DFT results

We ran r2SCAN meta-GGA on ZnIn2S2Se2 (P1) (at 8 gigapascals) (remark: without LO-TO splitting) and found that its top zone-centre optical mode is 353 cm-1.

We ran r2SCAN meta-GGA on MoAs2 (Pa-3) and found that its magnetic moment is 0.73 Bohr magnetons per atom.

When Ta3V3N4 (P4mm) is calculated with r2SCAN meta-GGA, the D_calc is 11.46 g/cm3, the mean nearest-neighbour distance is 2.094 angstrom, the length of lattice vector a is 3.009 angstrom, the c-axis lattice parameter is 12.03 angstrom and the average distance from the V site to its first coordination shell is 2.118 angstrom.

We ran GGA-PBEsol on InGa2AlP4 (I-4) (remark: without LO-TO splitting) and found that its top zone-centre optical mode is 419 cm-1.

When MgCd4Se2Te3 (R3m) (at 2 gigapascals) is calculated with HSE06 hybrid DFT, the lowest optical phonon frequency at Γ (imaginary shown as negative) is 21.30 cm-1.

When Ti2CuAl3 (R-3m) ((11-20) in-plane biaxial strain of +2.25%, no out-of-plane cell relaxation) is calculated with MACE-MPA-0 (machine-learned potential) (remark: without LO-TO splitting), the top zone-centre optical mode is 414 cm-1.

When SrTiF5 (C2/c) (at 3 gigapascals) is calculated with GGA-PBEsol, the magnetic moment is 0.14 Bohr magnetons per atom.

When SrRhZn (P4/nmm) is calculated with PET-MAD-S 1.6 (machine-learned potential), the arithmetic mean of the Voigt and Reuss shear moduli is 23.11 GPa, the isotropic Young's modulus in the Voigt–Reuss–Hill (VRH) scheme is 59.19 GPa, the elastic stiffness constant C11 is 82.38 GPa, the elastic stiffness constant C12 is 17.55 GPa, the elastic stiffness constant C13 is 37.65 GPa and the elastic stiffness constant C33 is 55.19 GPa.

When Li3Nb3FeOs2Sn3 (Imm2) is calculated with mBEEF, the heat of formation is -0.35 eV per atom.

We ran GGA-PBEsol on YSc2In3Te6 (C2/m) and found that its heat of formation is -0.87 eV per atom.

When La2NbAsO8 (I-4m2) (+1% biaxial strain in the (100) plane) is calculated with G0W0+BSE (remark: doubtful), the E_b (lowest direct exciton) is 1.037 eV, the E_X (lowest bright state) is 6.212 eV and the refractive index at λ = 589 nm from the Bethe–Salpeter equation is 1.892.

When SrNiSeO6 (P312) (at 6 gigapascals) is calculated with SG4 (remark: doubtful), the static dielectric constant κ is 10.6.

When NbPtCu4 (F-43m) (+0.8% (110) biaxial strain) is calculated with GGA-PBEsol, the lowest optical phonon frequency at Γ (imaginary shown as negative) is 95.92 cm-1.

When Ta2Ru3VN6 (P-6m2) is calculated with PET-OMat-S (machine-learned potential), the atomic volume is 10.4 A^3/atom.

When Cs4H4TeS3 (Cm) is calculated with DFT-LDA, the conduction-band effective mass is 0.44 m₀.

When V2Ni4Al3Ga3 (I4/mmm) is calculated with HSE06 hybrid DFT, the density of electronic states g(E) within roughly 0.4 eV on either side of the Fermi level is 0.353 states/eV per atom and the mixing enthalpy with respect to P4/mmm VNi2Al3 and P4/mmm VNi2Ga3 is -5.992 meV per atom.

When CaLaAg2As2 (P-3m1) is calculated with GGA-PBEsol, the atomic volume is 22.3 A^3/atom.

When Mn5Al2 (R-3m) is calculated with DFT-LDA, the magnetic moment is 0.06 Bohr magnetons per atom.

We ran DFT-LDA on TiIn (Pmma) (remark: doubtful: the average over energy may be far from the value at the Fermi level itself, and can even change the other way) and found that its density of electronic states g(E) within roughly 0.2 eV on either side of the Fermi level is 1.154 states/eV per atom.

When Pb9Te2Se (C2/m) is calculated with HSE06 hybrid DFT, the density of electronic states g(E) within roughly 0.4 eV on either side of the Fermi level is 0.435 states/eV per atom.

We ran AM05 on La4Se3O4 (Amm2) (-0.8% (010) biaxial strain) and found that its computed minimum direct band gap is 1.179 eV. In experiments on unstrained La4Se3O4 (Amm2), the optical gap is 1.9 eV (roughly, at an unstated temperature, by diffuse reflectance).

We ran SOGGA on SrTiF6 (R-3m) and found that its lowest optical phonon frequency at Γ (imaginary shown as negative) is -40.58 cm-1, its average high-frequency dielectric constant is 2.687, its mean long-wavelength refractive index is 1.639 and its extraordinary minus ordinary refractive index is 0.045.

When wurtzite MgSe (P63mc) (+1.5% uniaxial strain along [11-20]) is calculated with PBEsol on HSE06 bands with spin–orbit coupling, the 300 K electron mobility averaged over x, y and z is 287.5 cm² V⁻¹ s⁻¹, the μ_n (∥ stress, 300 K) is 300.5 cm² V⁻¹ s⁻¹, the average μ_e perpendicular to the stress direction at T = 300 K is 281.0 cm² V⁻¹ s⁻¹, the μ_p at 300 K (isotropic average) is 21.73 cm² V⁻¹ s⁻¹, the 300 K mobility of holes in the loading direction is 11.70 cm² V⁻¹ s⁻¹ and the mean hole mobility transverse to the applied stress at 300 K is 26.74 cm² V⁻¹ s⁻¹.

When ScNbC2 (R-3m) is calculated with GGA-PBEsol, the lowest optical phonon frequency at Γ (imaginary shown as negative) is 209.1 cm-1, the basal-plane resistivity due to electron-phonon scattering at 300 K is 20.47 μΩ·cm, the ρ_ph(300 K) along c is 20.56 μΩ·cm, the electron-phonon coupling strength λ is 0.230 and the mean free path of electrons at 300 K is 14.39 nm.